WC run on hexagonal yttrium disilicide, (11-20)-oriented surface, 6.1 Å thick layer finished: work function Φ = 3.9 eV [experimental value: YSi2 (phase not stated): work function 3 eV]
PBEsol run on WMoS4, In atom occupying a Mo lattice site (In_Mo) in a sheet, doped with 16.7% indium, biaxially strained in-plane by +1% finished: largest local magnetic moment (spin contribution) = 0.211 Bohr magnetons
HSE06@PBE run on Al2PSb in R3m, neutral P-on-Al antisite (next to 1 P and 3 Sb), 28-atom cell finished: computed highest occupied to lowest unoccupied eigenvalue gap = 0.636 eV
PBE+D3 run on GeSSe in P2/m, monoclinic finished: computed electronic band gap = 0.0 eV
PBEsol run on Hf7ZrN8 in P-6m2, hexagonal, C atom occupying a N lattice site (C_N) (site 4 of 4), dopant: C, 12.5% finished: cell length a = 3.137 Å, lattice constant c = 21.61 Å, ⟨dNN⟩ (dopant site, 6-fold coordination) = 2.245 Å, relative change in mean atomic volume = 1.045 %
MEAM (force field) run on Fe3CoNi2 in Pmmm, orthorhombic (remark: doubtful: it relaxed to a cell whose proportions differ from the given one's by over 8%) finished: V/N = 12 A^3/atom
r2SCAN+D3(BJ) run on CsPbBrCl2 perovskite in P4/mmm, tetragonal finished: computed electronic band gap = 1.7 eV [experimental value: CsPbBrCl2 (alloy, Pnma): band gap 2.88 eV]
HSE06 run on Mg4SnSiO8 in F-43m, cubic, P atom occupying an O lattice site (P_O) (next to 1 Si), dopant: P, 12.5% finished: computed highest occupied to lowest unoccupied eigenvalue gap = 0.000 eV, total magnetization of the cell = 0.997 Bohr magnetons, largest local magnetic moment (spin contribution) = 0.383 Bohr magnetons